Calculated properties

compound & symmetry & system & experimental value & method & remark & result \\
\hline
Ru1 Zn2 Zr3 & P$\bar{3}$m1, trigonal & - & - & r²SCAN & - & cell parameter a 4.648 Å; c lattice constant 5.780 Å \\
ordered Cd$_{0.5}$Hg$_{0.5}$Te & P3m1, trigonal & - & - & r²SCAN & - & cell parameter a 4.637 Å; c lattice constant 7.604 Å \\
Cu2 F2 S1 Se1 Sr2 & P4mm, tetragonal & manganese dopant on a copper site (MnCu), 1/8 substitution & - & r²SCAN & - & cell parameter a 4.005 Å; c lattice constant 8.782 Å; avg. dopant–NN distance (8 neighbors) 2.675 Å; change in cell volume per atom 0.864 % \\
Ba2IrO6 & P63mc & Fe substituting for Ir, 1 in 4 & - & r²SCAN & - & cell parameter a 5.743 Å; c lattice constant 9.252 Å; avg. dopant–NN distance (6 neighbors) 1.809 Å; change in cell volume per atom 0.222 % \\
Al1 Co2 Fe1 & Fm$\bar{3}$m, cubic & gold dopant on an aluminum site (AuAl), 1/8 substitution & - & r²SCAN & - & cell parameter a 5.700 Å; avg. dopant–NN distance (8 neighbors) 2.508 Å; change in cell volume per atom 2.370 % \\
As4 Ge1 Sn1 Zn2 & C2, monoclinic & - & - & GGA-PBEsol & - & cell parameter a 8.133 Å; b-axis lattice constant 11.45 Å; c lattice constant 5.754 Å; ρ 5.445 g cm⁻³; mean nearest-neighbor separation 2.462 Å; average distance d$_{avg}$ from Sn to the 4 nearest atoms 2.610 Å \\
SrAuF4 & I4/mcm & Se substituting for F, 1 in 16 & - & r²SCAN & - & cell parameter a 5.986 Å; c lattice constant 11.15 Å; mean dopant–nearest-neighbour distance 2.379 Å; change in cell volume per atom 4.389 % \\
Ag2 B1 In1 Se4 & I$\bar{4}$, tetragonal & thallium dopant on an indium site (TlIn), 1/4 substitution & - & HSE & - & cell parameter a 5.941 Å; c lattice constant 10.73 Å; avg. dopant–NN distance (4 neighbors) 2.675 Å; change in cell volume per atom 0.534 % \\
Au2 Ca1 Ga2 La1 & C2/m, monoclinic & - & - & GGA-PBEsol & doubtful: the k-mesh, or the interpolation on it, may be too coarse & cell parameter a 7.903 Å; b-axis lattice constant 4.554 Å \\
Mn1 Nb2 Ta2 & I4/mmm, tetragonal & scandium dopant on a tantalum site (ScTa), 1/10 substitution & - & r²SCAN & - & cell parameter a 3.174 Å; c lattice constant 16.41 Å; avg. dopant–NN distance (14 neighbors) 2.985 Å; change in cell volume per atom 0.638 % \\
O2 Te1 Y2 & I4/mmm, tetragonal & - & - & r²SCAN & - & cell parameter a 3.924 Å; c lattice constant 12.46 Å \\
Cu4 Ga2 Hf1 Mn1 & P4/mmm, tetragonal & - & - & r²SCAN & - & cell parameter a 4.248 Å; c lattice constant 6.121 Å; ρ 9.425 g cm⁻³; mean nearest-neighbor separation 2.593 Å; average distance d$_{avg}$ from Hf to the 14 nearest atoms 2.823 Å \\
Al1 Cu1 Ir1 Nb1 & F$\bar{4}$3m, cubic & indium dopant on an aluminum site (InAl), 1/8 substitution & - & r²SCAN & - & cell parameter a 6.185 Å; avg. dopant–NN distance (8 neighbors) 2.763 Å; change in cell volume per atom 1.206 % \\
Al1 Cu1 Rh2 & Fm$\bar{3}$m, cubic & - & - & r²SCAN & - & cell parameter a 5.918 Å \\
D019 WIr$_{3}$ & P6$_{3}$/mmc, hexagonal & - & a = 5.496, c = 4.39 Å (diffraction) & r²SCAN & - & cell parameter a 5.506 Å; c lattice constant 4.400 Å \\
Ir1 Mg1 O6 Sr1 & P312, trigonal & - & - & r²SCAN & - & cell parameter a 5.207 Å; c lattice constant 5.294 Å; ρ 5.345 g cm⁻³; mean nearest-neighbor separation 1.957 Å; shortest interatomic distance d$_{min}$ 1.865 Å \\
Al5 Cu1 Ti6 & Cmmm, orthorhombic & - & - & r²SCAN & - & cell parameter a 3.920 Å; b-axis lattice constant 11.71 Å; c lattice constant 8.203 Å \\
wakefieldite (YVO$_{4}$) & - & gallium dopant on a vanadium site (Ga$_{V}$), 1/8 substitution & - & r²SCAN & - & cell parameter a 7.137 Å; c lattice constant 6.323 Å; avg. dopant–NN distance (4 neighbors) 1.826 Å; change in cell volume per atom 0.841 % \\
Hf2 Si1 Zn1 & - & film with its surfaces parallel to the (010) planes, ~9 Å thick, indexed on the ordered crystal's axes & - & GGA-PBEsol & - & cell parameter a 5.297 Å; b-axis lattice constant 7.538 Å; mean nearest-neighbor separation 2.561 Å; thickness between the outermost atoms 7.755 Å \\
VNi2Zn & P4/mmm & Hg substituting for Zn, 1 in 8 & - & r²SCAN & - & cell parameter a 2.578 Å; c lattice constant 7.119 Å; avg. dopant–NN distance (12 neighbors) 2.618 Å; change in cell volume per atom 2.162 % \\
Al4 C2 S1 Se1 & I$\bar{4}$, tetragonal & antimony dopant on a selenium site (SbSe), 1/8 substitution & - & r²SCAN & - & cell parameter a 5.129 Å; c lattice constant 9.723 Å; avg. dopant–NN distance (4 neighbors) 2.581 Å; change in cell volume per atom 0.987 % \\
TiCuAl & Imma & Ga substituting for Al, 1 in 12 & - & r²SCAN & - & cell parameter a 4.946 Å; b-axis lattice constant 5.074 Å; c lattice constant 6.910 Å; avg. dopant–NN distance (6 neighbors) 2.501 Å; change in cell volume per atom -0.174 % \\
β-SrCN$_{2}$ & - & germanium dopant on a nitrogen site (GeN), 1/16 substitution & - & r²SCAN & - & cell parameter a 4.060 Å; c lattice constant 15.19 Å; mean dopant–nearest-neighbour distance 1.799 Å; change in cell volume per atom 5.083 % \\
Mo3FeAl2C2 & Cm & - & - & r²SCAN & - & cell parameter a 5.165 Å; b-axis lattice constant 2.981 Å \\
Cd7 Se5 Te3 Zn1 & Pm, monoclinic & chlorine dopant on a selenium site (ClSe) (site 2 of 5), 1/10 substitution & - & r²SCAN & - & cell parameter a 7.653 Å; b-axis lattice constant 4.436 Å; c lattice constant 14.45 Å; avg. dopant–NN distance (4 neighbors) 2.817 Å; change in cell volume per atom 1.146 % \\
Zn2TiO4 & Fd-3m & Cd substituting for Zn, 1 in 8 & - & r²SCAN & - & cell parameter a 8.508 Å; avg. dopant–NN distance (6 neighbors) 2.241 Å; change in cell volume per atom 2.585 % \\
Ir3 S8 & R$\bar{3}$, rhombohedral & chlorine dopant on a sulfur site (ClS) (4-fold site), 1/24 substitution & - & r²SCAN & - & cell parameter a 8.025 Å; c lattice constant 9.965 Å; avg. dopant–NN distance (4 neighbors) 2.505 Å; change in cell volume per atom 0.917 % \\
C5 Nb1 Si3 W1 & P3m1, trigonal & vanadium dopant on a niobium site, 1/4 substitution & - & GGA-PBEsol & - & cell parameter a 3.124 Å; c lattice constant 13.44 Å; avg. dopant–NN distance (4 neighbors) 1.967 Å; change in cell volume per atom -1.083 % \\
Al2 Ga1 P1 Sb2 & P3m1, trigonal & germanium dopant on a phosphorus site (GeP) (next to 3 Al and 1 Ga), 1/6 substitution & - & r²SCAN & - & cell parameter a 4.190 Å; c lattice constant 20.71 Å; avg. dopant–NN distance (4 neighbors) 2.497 Å; change in cell volume per atom 0.560 % \\
Cs1 H3 Na2 & Immm, orthorhombic & lead dopant on a sodium site (PbNa), 1/18 substitution & - & r²SCAN & - & cell parameter a 4.198 Å; b-axis lattice constant 4.760 Å; c lattice constant 12.00 Å; avg. dopant–NN distance (5 neighbors) 2.572 Å; change in cell volume per atom 2.084 % \\
Mg1 P2 & Pna2$_{1}$, orthorhombic & selenium dopant on a phosphorus site (SeP) (site 2 of 2), 1/16 substitution & - & r²SCAN & - & cell parameter a 9.874 Å; b-axis lattice constant 5.360 Å; c lattice constant 5.296 Å; avg. dopant–NN distance (2 neighbors) 2.495 Å; change in cell volume per atom 1.057 % \\
Na1 Nb3 O8 & Pmmn, orthorhombic & tantalum dopant on a niobium site (TaNb) (4-fold site), 1/12 substitution & - & HSE & - & cell parameter a 3.776 Å; b-axis lattice constant 8.793 Å; c lattice constant 10.31 Å; avg. dopant–NN distance (4 neighbors) 1.896 Å; change in cell volume per atom 0.043 % \\